Calculated properties

Crystal	Space group	Functional	Remark	Volume [Å³ per atom]	measured
CsYCdSe3	Cmcm	rVV10	-	31.9	volume = 30.91 Å³/atom (153 K, diffraction)
skutterudite CeRu4P12	-	HSE06+D3	-	14.7	-
NaYTe4O10	P42/nbc	rVV10	-	17.3	volume = 16.82 Å³/atom (298 K, diffraction)
antifluorite magnesium plumbide	-	r²SCAN+D3	-	26.0	volume = 26.38 Å³/atom (293 K, diffraction)
Pb3BiV3O12	Cc	r²SCAN	-	16.5	-
chalcopyrite LiInTe2	I-42d	GGA-PBE	-	34.1	-
Ni2HfGa	Fm-3m	MS2	-	13.4	volume = 13.81 Å³/atom (diffraction)
rocksalt sodium hydride	-	SCAN	-	13.3	volume = 14.53 Å³/atom (diffraction)
orthorhombic BaI2	Pnma	r²SCAN	-	43.6	volume = 42.18 Å³/atom (diffraction)
α-lithium nitride	-	vdW-DF-cx	-	11.2	volume = 11.36 Å³/atom (diffraction)
α-boron suboxide	-	r²SCAN+D3	-	7.2	volume = 7.34 Å³/atom (diffraction)
rocksalt hafnium mononitride	Fm-3m	GGA-PBEsol	-	11.4	volume = 11.53 Å³/atom (diffraction)
MgCu2-type cerium dialuminide	-	BEEF-vdW	-	21.3	volume = 21.74 Å³/atom (diffraction)
Ba2YCu4O8 (Y-124)	Cmmm	r²SCANh	-	13.4	volume = 13.47 Å³/atom (diffraction)
Nb3Br8	R-3m	PBE+D3	-	25.2	volume = 25.64 Å³/atom (diffraction)
TlAsS2	P21/c	r²SCAN	-	27.2	volume = 25.65 Å³/atom (diffraction)
orthoferrite SmFeO3	Pnma	GGA-PBEsol	-	11.4	volume = 11.63 Å³/atom (diffraction)
Eu3In2P4	Pnnm	PBE0	-	26.1	volume = 25.59 Å³/atom (90 K, diffraction)
Rh2VSn	I4/mmm	vdW-DF2	-	16.7	volume = 15.04 Å³/atom (diffraction)
B2 IrAl	-	MACE-MPA-0 (a learned potential that was trained on PBE), at its own relaxed structure and not DFT's	-	13.6	-
delafossite LaCuO2	-	r²SCAN0	-	18.0	volume = 18.10 Å³/atom (diffraction)
RbAg2SbS4	P3221	RPBE	it relaxed far from the starting structure	33.0	volume = 26.49 Å³/atom (diffraction)
delta-AuSn	-	LAK	-	25.2	volume = 22.35 Å³/atom (diffraction)
α-cadmium sulphate	Pmn21	GGA-PBE	-	13.1	volume = 12.12 Å³/atom (diffraction)
AgPd(IO3)3	P-1	GGA-PBEsol	it relaxed far from the starting structure	15.8	volume = 15.61 Å³/atom (173 K, diffraction)
zincblende cadmium sulphide	-	PBE0	-	25.4	volume = 24.81 Å³/atom (diffraction)
C15 ScAl2	Fd-3m	vdW-DF2	-	18.5	-
NaBaP3O9	P212121	BLYP	-	15.3	volume = 14.02 Å³/atom (diffraction)
AlB2-type LuB2	P6/mmm	vdW-DF3-opt2	-	11.0	volume = 11.26 Å³/atom (diffraction)
KBH4 (potassium tetrahydroborate)	P42/nmc	revPBE	-	13.8	volume = 12.01 Å³/atom (diffraction)
rhombohedral perovskite cesium germanium trichloride	-	RPBE	it relaxed far from the starting structure	44.0	-
B20 iron germanide	P213	HSE	-	14.0	volume = 12.89 Å³/atom (diffraction)